[AM05] PbSnAu₄Sb₄ (C2/m) (remark: doubtful: it includes the strain energy of another functional's geometry): mixing energy relative to Au₂SnSb₂ and Au₂PbSb₂ in the R3̄m structure = 0.923 meV per atom
[SCAN] ordered YCuGe₀.₅Sn₀.₅ (P3m1): atomic volume = 20 A^3/atom
[DFT (PBEsol)] Zr6GaGe (P-6m2): lowest optical-branch frequency at the BZ center (negative for an imaginary mode) = 61.10 cm⁻¹
[SevenNet-0 (machine-learned potential)] CuCa (Cmcm): atomic volume = 24 A^3/atom
[PET-OMat-S (machine-learned potential)] Al₃PdZr₂ (R3̄m): formation energy from the elements = -0.7 eV per atom
[r2SCAN+rVV10] Ra₄TeSeF₄ (Cmmm) (remark: doubtful): harmonic average of the effective mass of holes over crystal directions = 0.992 m₀
[hybrid DFT (HSE06)] α-Zn2V2O7 (C2/c), -1.5% uniaxial strain along [001]: computed minimum direct band gap = 4.356 eV, strain energy per atom = 1.185 meV per atom, tension-positive uniaxial stress = -1.857 GPa
[PET-OMAD-S (machine-learned potential)] Al₉NbTi₂ (P3̄m1): bulk modulus K = 104 GPa
[mTASK] Ga₇PAs₆ (R3m): computed minimum direct band gap = 1.697 eV
[hybrid DFT (HSE06)] GaHg₂AgTe₄ (I4̄2m): computed minimum direct band gap = 0.558 eV, harmonic average of the effective mass of holes over crystal directions = 0.148 m₀
[DFT (r2SCAN)] GeSi3C6 (Cm): lowest optical-branch frequency at the BZ center (negative for an imaginary mode) = 157.6 cm⁻¹
[PET-OMAD-S (machine-learned potential)] SnPtScLi (F4̄3m) (remark: without LO-TO splitting): highest optical phonon frequency at Γ = 353 cm⁻¹
[evGW0@r2SCAN] AlAuTi (F4̄3m): computed minimum direct band gap = 1.494 eV
[rMS-RPBEl] GaIrCa₂N (P4/mmm): computed band gap Eg = 0.0 eV
[DFT (r2SCAN)] InAu₂Pd (P4/mmm): formation energy from the elements = -0.3 eV per atom
[HLE17] Au2Ga2Se3S (Pm): electron effective mass = 0.47 m₀
[DFT (r2SCAN)] ordered Sn₀.₅Ge₀.₂₅Si₀.₂₅ (Pmm2), +1.5% biaxial strain in the (001) plane: computed band gap Eg = 0.0 eV
[SevenNet-0 (machine-learned potential)] PtLiKF₆ (P312): elastic constant C44 = 13.96 GPa, ν_VRH = 0.310, longitudinal sound speed in the polycrystalline material = 3.274 km s⁻¹, shear sound speed (polycrystalline) = 1.719 km s⁻¹, Debye temperature derived from elastic moduli = 227.2 K
[AM05] Sn₅ZrN₈ (R3̄m) (remark: doubtful): harmonic average of the effective mass of holes over crystal directions = 0.603 m₀
[PET-MAD-S 1.6 (machine-learned potential)] ordered AlP₀.₂As₀.₈ (Imm2) (remark: without LO-TO splitting): highest optical phonon frequency at Γ = 423 cm⁻¹
[PET-MAD-S 1.6 (machine-learned potential)] Al₂GaAs₃ (I4̄m2), -1% uniaxial strain along [001]: strain energy per atom = 0.497 meV per atom, tension-positive uniaxial stress = -0.695 GPa
[PBEsol+D3(BJ)] AlZn₃Ba₂ (Cm) (remark: doubtful: it includes the strain energy of another functional's geometry): formation energy from the elements = -0.1 eV per atom
[DFT (PBEsol)] Hf4NiSi (I422): basal-plane resistivity scaling figure of merit (ρ0λ) = 14.94 10⁻¹⁶ Ω m², ρ0 × λ (∥ c) = 13.95 10⁻¹⁶ Ω m², ν_VRH = 0.380, longitudinal sound speed in the polycrystalline material = 3.886 km s⁻¹, shear sound speed (polycrystalline) = 1.709 km s⁻¹, Debye temperature derived from elastic moduli = 220.0 K
[optB88-vdW] HfSi₄C₅ (P3m1): harmonic average of the effective mass of holes over crystal directions = 0.715 m₀
[r2SCAN+D3(BJ)] MoReS₄ (Amm2): density of states within about 0.2 eV of the Fermi energy = 0.505 states/eV per atom
[DFT (r2SCAN)] Zn₃PbSe₂Te₂ (Amm2): static dielectric constant = 17
[DFT (r2SCAN)] NbWC₂ (Pmm2): density of states within about 0.2 eV of the Fermi energy = 0.605 states/eV per atom, mean magnitude of the group velocity on the Fermi surface = 3.710 10⁵ m/s
[AM05] In₅GaCa (P4/mmm): density of states within about 0.2 eV of the Fermi energy = 0.397 states/eV per atom
[rSCAN] PbMn₄Nb (F4̄3m): computed band gap Eg = 0.0 eV
[DFT (PBEsol)] ordered Cd₀.₃₇₅Hg₀.₆₂₅S₀.₇₅Se₀.₂₅ (P3m1): elastic constant C44 = 13.35 GPa, ν_VRH = 0.375, longitudinal sound speed in the polycrystalline material = 3.418 km s⁻¹, shear sound speed (polycrystalline) = 1.528 km s⁻¹, Debye temperature derived from elastic moduli = 173.3 K
[DFT (LDA)] CdNaPO₄ (I4̄): atomic volume = 15 A^3/atom; vs lab value: CdNaPO4 (Pna21): volume = 12.71 Å³/atom (diffraction)
[DFT (r2SCAN)] RbNaBr2 (R-3m): harmonic average of the effective mass of holes over crystal directions = 1.404 m₀